DFT results

| Formula | Space group | System | Theory | Remark | Result | expt. |
|---|---|---|---|---|---|---|
| Sr3Al2Sn4 | C2/m | - | v2-sregTM | - | average DOS within approximately ±0.2 eV of the Fermi level 0.108 states/eV per atom | - |
| ε-Ti2N | P42/mnm | O substituting for N, 1 in 8 | r2SCAN | - | average DOS within approximately ±0.4 eV of the Fermi level 0.474 states/eV per atom | - |
| Mo5Ag2 | I4/mmm | - | AM05 | - | average DOS within approximately ±0.4 eV of the Fermi level 0.828 states/eV per atom | - |
| In2Al3P2As3 | Imm2 | (100) face, 4.1 Å thick | r2SCAN | - | E_vac − E_VBM 5.43 eV | - |
| WCu4 | Pm | neutral Cu vacancy (V_{Cu}) (next to 8 Cu and 2 W), 30-atom supercell | HSE06 | - | average DOS within approximately ±0.4 eV of the Fermi level 0.393 states/eV per atom | - |
| HfSeTe | C2/m | neutral Hf interstitial, 36-atom cell, from the pure elements | rVV10 | - | formation enthalpy -0.29 eV | - |
| ZnTiO3 | P-1 | - | rigid-ion Morse (force field) | - | atomic volume 14.1 Å³ per atom | - |
| MgZn2F6 | P-31m | (10-10) face, 4.4 Å thick | SevenNet-0 (machine-learned potential) | - | surface energy 0.66 J m-2 | - |
| Sc3Ag3InSe8 | R-3m | neutral Sc self-interstitial (Sc_{i}), 30-atom cell, μi = μi(pure element) | r2SCAN+D3(BJ)-ATM | - | formation enthalpy -4.66 eV | - |
| Ba2CaAg2S4 | C2/m | neutral Ca vacancy (V_{Ca}), 36-atom supercell | PBEsol | - | theoretical max. energy gap near EF 1.648 eV; theoretical energy gap between occupied and unoccupied states 0.000 eV | - |
| In2TeSe | P-3m1 | 2D form, 2 ML | HSE06+D3 | - | average nearest-neighbor distance 2.739 Å; thickness between the outermost atoms 14.36 Å; mean interlayer spacing ⟨d⟩ 9.091 Å | - |
| CdHg4SeTe4 | P1 | - | LDA | doubtful: it includes the strain energy of another functional's geometry | excess enthalpy over a mechanical mixture of I-4 Cd5SeTe4 and I-4 Hg5SeTe4 0.964 meV atom⁻¹ | - |
| IrPdGe2 | Pmn2_1 | - | r2SCAN | - | enthalpy of formation -0.41 eV per atom | - |
| FrLuSe2 | R-3m | (11-20) face, 8.2 Å thick | HSE12s | - | theoretical VBM–CBM gap 2.72 eV | - |
| BaIrPdIn2 | P4/nmm | - | HSE06 | - | average DOS within approximately ±0.4 eV of the Fermi level 0.457 states/eV per atom | - |
| MoPt2 | Cmcm | W-on-Mo substitution (W_{Mo}), 1 out of 12 | PET-MAD-S 1.6 (machine-learned potential) | - | substitution energy E_sub 0.11 eV | - |
| Pb5STeSe3 | Imm2 | - | SevenNet-l3i5 (machine-learned potential) | - | atomic volume 30.5 Å³ per atom | - |
| beta-cristobalite-type GeO2 | I-42d | - | r2SCAN | - | atomic volume 16.1 Å³ per atom | GeO2 (P42/mnm): volume 9.20 Å³/atom (diffraction) |
| Pb3Hg3SeTeS4 | Cm | - | r2SCAN | doubtful | hole effective mass (harmonic mean over directions) 0.795 m_0 | - |
| SrLaAgSeTe2 | Cmcm | Cl substituting for Se, 1 in 6 | r2SCAN | - | unit cell dimension a 4.483 Å; cell parameter along the b axis 14.76 Å; length of lattice vector c 11.25 Å; average bond length at the dopant site (6 nearest neighbors) 3.172 Å; lattice volume change on a per-atom basis -0.123 % | - |
| ScIr2As2 | Fmmm | - | r2SCAN | - | theoretical VBM–CBM gap 0.00 eV | - |
| Ca7Mg2SN5 | P1 | far pair | HSE06 | - | shortest S···S pair distance d_min 4.353 Å | - |
| Ru2Ni5Ge2Si2 | P3m1 | neutral Ni vacancy (V_{Ni}) (next to 3 Ge, 5 Ni, 3 Ru and 3 Si), 33-atom supercell | TPSS | - | average DOS within approximately ±0.4 eV of the Fermi level 0.608 states/eV per atom | - |
| EuCdSn | P6_3mc | (10-10) face, 12.7 Å thick | MACE-MPA-0 (machine-learned potential) | - | surface energy 0.83 J m-2 | - |